Simulation summary

ScInN2 [R-3m]; r2SCAN meta-GGA; effective mass of electrons 0.73 mₑ
potassium aluminum oxide KAlO2 [Pna21, #33]; HSE06 hybrid DFT (remark: without LO-TO splitting); ω_max(Γ) 916 cm⁻¹
strontium actinium gallium oxide SrAcGaO4 [I4mm, #107], at the lattice parameters of SrAcAlO4; DFT (PBEsol); lowest ω_opt(Γ) (< 0 if imaginary) 107.4 cm⁻¹; mean clamped-ion dielectric constant 4.462; direction-averaged n(0) 2.112; optical anisotropy Δn (ne − no) 0.019
YSi2TaO8 [I-4, #82]; r2SCAN+rVV10; formation enthalpy -3.25 eV atom⁻¹
Hg2Cd4TeSSe4 [Cm]; SG4; average volume per atom 28.8 Å³/atom
cesium rubidium magnesium hydride Cs2RbMg3H9 [R-3m, #166], -1% axial strain in the [11-20] direction; DFT (PBEsol); average volume per atom 15.5 Å³/atom
Hg3ZnSeTe3 [Pmm2, #25]; r2SCAN+D4; average volume per atom 31.8 Å³/atom
CdMg4S2Se3 [R3m, #160]; r2SCAN meta-GGA; lowest ω_opt(Γ) (< 0 if imaginary) 33.76 cm⁻¹
yttrium nickel silicide YNiSi2 [Amm2, #38]; DFT (PBEsol); DOS near EF (about ±0.2 eV) 0.518 states/eV per atom; ⟨vF⟩ 3.529 10⁵ m/s
intermetallic TiNb2Mn3 [P4/mmm, #123], +1% axial strain in the [100] direction; r2SCAN meta-GGA (remark: without LO-TO splitting); ω_max(Γ) 306 cm⁻¹
cadmium mercury zinc sulfide CdHg4Zn3S8 [R3m, #160]; HISS+SOC; calculated minimum direct band gap 1.533 eV
chromium telluride CrTe2 [Pa-3, #205]; HSE06 hybrid DFT (remark: doubtful); average volume per atom 26.7 Å³/atom
tin oxide SnO2 [Pbca, #61], (001) biaxial strain, ε∥ = +1.5%, ε⊥ = 0; CAM-B3LYP (remark: doubtful: this method may have relaxed the cell to another structure than the given one); calculated minimum direct band gap 5.191 eV; vs measured: unstrained SnO2 (rutile, P42/mnm): band gap = 3.8 eV (powder, UV-vis-NIR diffuse reflectance)
rubidium lithium tungsten oxide RbLiWO4 [I-4, #82], -3.6% axial strain in the [001] direction; DFT-LDA; E(ε) − E(0) 2.953 meV/atom; axial stress under uniaxial loading (tensile positive) -1.533 GPa
Pb4Ir2Pt2C3N [Fmmm, #69]; HSE06 hybrid DFT (remark: without LO-TO splitting); ω_max(Γ) 974 cm⁻¹
intermetallic SrCa3Zn2 [P4mm, #99]; HSE06 hybrid DFT; average volume per atom 32.9 Å³/atom